Y3Os8B6 (space group Fmmm) by DFT-PBE → mean atomic volume 13.7 Å³ per atom
Sr2ScVO6 (space group C2/m) by DFT-HSE06 → calculated minimum direct energy gap 2.78 eV
orthorhombic dicalcium stannate (space group Pbam, #55) by DFT-HSE06 → calculated minimum direct energy gap 4.57 eV, calculated electronic band gap Eg with SOC included 4.50 eV [measured: band gap 5.05 eV]
tetragonal Ag₂Cd₅In₄Se₁₂ (space group I4̄, #82) by DFT-HSE06 → calculated minimum direct energy gap 1.34 eV
monoclinic Ba₂ThMn₂As₄ (space group C2/m, #12) by DFT-HSE06 → mean atomic volume 27.7 Å³ per atom
tetragonal LiCu₂Au (space group P4/nmm, #129) by DFT-r2SCAN → net magnetic moment μ 0.00 μ_B/atom
cubic TiAu₂Cd (space group Fm3̄m, #225), (211) surface plane by DFT-PBEsol → surface energy σ 1.41 J m-2
orthorhombic InAlO₂ (space group Pbca, #61) by DFT-r2SCAN → density 4.71 g/cm3, energy relative to competing phases 192 meV per atom, E_coh 5.18 eV atom⁻¹
orthorhombic La₄Si₃ (space group Cmcm, #63) by DFT-r2SCAN → density 5.53 g/cm3, energy relative to competing phases 51 meV per atom, E_coh 4.96 eV atom⁻¹, DOS(EF) 0.61 per eV per atom
tsumoite (bismuth monotelluride) by r2SCAN+rVV10 → density 8.00 g/cm3, energy relative to competing phases 3 meV per atom, E_coh 2.75 eV atom⁻¹, DOS(EF) 0.02 per eV per atom [measured: density 8.23 g/cm³ (tsumoite)]
monoclinic LaAgNb₄O₁₂ (space group Pm, #6) by DFT-r2SCAN → density 5.51 g/cm3, energy relative to competing phases 24 meV per atom, E_coh 6.53 eV atom⁻¹
K2SrCoH5 (space group I4mm) by DFT-r2SCAN → net magnetic moment μ 0.00 μ_B/atom
triclinic Li₃FeMoO₅ (space group P1, #1) by derived from harmonic phonons (r2SCAN, with PBEsol+U's Born charges) → volumetric heat capacity at 298 K in the harmonic approximation (r2SCAN) 3.54 MJ/(m³·K)
Hf2GeN2I4 (space group Amm2) by r2SCAN+D4 (remark: without LO-TO splitting) → highest optical phonon frequency at Γ 656 1/cm
orthorhombic Rh₂Sb (space group Pnma, #62) by DFT-r2SCAN → calculated band gap Eg 0.00 eV
trigonal Li₂BiSe₂Br (space group P3̄m1, #164) by DFT-r2SCAN → net magnetic moment μ 0.00 μ_B/atom
Ta2Ni3Ge (space group P63/mmc) by DFT-r2SCAN → net magnetic moment μ 0.50 μ_B/atom
K2SrTa2O7 (space group I4/mmm) by DFT-HSE06 → mean atomic volume 14.4 Å³ per atom [measured: volume 14.42 Å³/atom (diffraction)]
tetragonal CsMg₂Bi₂ (space group I4/mmm, #139), wavelength: 1550, thickness: 10 by DFT-r2SCAN → lowest principal plasma energy 1.98 eV, spectral width of the transparent region above the lowest plasmon frequency 0.00 eV, reflectivity at 1550 nm 27 %, plasmonic quality factor −ε1/ε2 at 1550 nm 0.00, L* 60, colour coordinate a* 10
orthorhombic Li₇NbO₄F₄ (space group Fmm2, #42) by DFT-HSE06 → net magnetic moment μ 0.00 μ_B/atom
trigonal Rb₂TlPb₃F₉ (space group P3c1, #158) by DFT-r2SCAN → ΔEf -2.55 eV atom⁻¹
rhombohedral Na₃SbSeS₃ (space group R3m, #160) by DFT-r2SCAN → static dielectric constant κ 13.5
CsK2Au3Bi2 (space group R-3m) by r2SCAN+rVV10, averaged at 300 K → average hole effective mass 0.35 m₀
tetragonal LuCo₄B₄ (space group P4₂/n, #86) by DFT-r2SCAN → compression modulus 233 GPa
orthorhombic indium(I) tetrafluoroborate (space group Pnma, #62) by DFT-r2SCAN → density 3.62 g/cm3, energy relative to competing phases -104 meV per atom, E_coh 4.74 eV atom⁻¹
triclinic NaPdPCl₆ (space group P1, #1) by r2SCAN+rVV10 → net magnetic moment μ 0.00 μ_B/atom
Rb4HfS4 (space group I-42m) by r2SCAN+rVV10 → mean atomic volume 42.6 Å³ per atom
orthorhombic Nb₃HTe₂ (space group Imm2, #44) by r2SCAN+rVV10 → largest principal plasma frequency 4.11 eV, difference between the maximum and minimum plasma frequencies 2.69 eV
orthorhombic KCuSnSe₃ (space group P222₁, #17) by DFT-HSE06 → ΔEf -0.66 eV atom⁻¹
orthorhombic mercury diiodide (space group Pna2₁, #33) by r2SCAN+D4 with independent particles and r2SCAN+D4's gap, at long wavelengths → Δn(ω→0) in the IPA 0.036, independent-particle refractive index in the long-wavelength limit 2.38 [measured: HgI2 (P42/nmc): refractive index 2.7 (at 589 nm, higher of two listed values); HgI2 (tetragonal, P42/nmc): size of the birefringence 0.293 (at 589 nm)]
rhombohedral Ti₃MoC₄ (space group R3̄m, #166) by DFT-r2SCAN → calculated band gap Eg 0.00 eV
cubic Th₄Si₃ (space group I4̄3d, #220) by DFT-PBEsol → fully quasi-harmonic average linear thermal expansivity at 300 K using the PBEsol functional 7.9 10⁻⁶/K, PBEsol percentage of the other modes' thermal expansion cancelled at 300 K by phonons that stiffen on expansion 0.0 %, PBEsol-calculated average linear TEC mismatch with a 8 × 10⁻⁶ K⁻¹ target in the range 300–1000 K 0.2 10⁻⁶/K